First-principles data

Task: estimate the r2SCAN meta-GGA result for tetragonal AgCuPbSiTe4 [I-4].
Answer: formation energy -0.15 eV per atom

Task: estimate the HSE06 hybrid DFT result for tetragonal nitinol [P4/nmm].
Answer: lowest optical phonon at the zone centre (negative if imaginary) 152.6 cm⁻¹

Q: What does mTASK give for monoclinic Ca6Se3S2 [C2/m] (remark: doubtful)?
A: The hole mass (harmonic mean over directions) is 2.383 m_e.

Q: What does BLYP+D3 give for tetragonal Cs2PoI6 [I4/m] (+4.5% biaxial strain in the (001) plane)?
A: The volume is 52.1 Å³ per atom.
In experiments on unstrained Cs2PoI6 (Fm-3m), the volume is 45.52 Å³/atom (diffraction).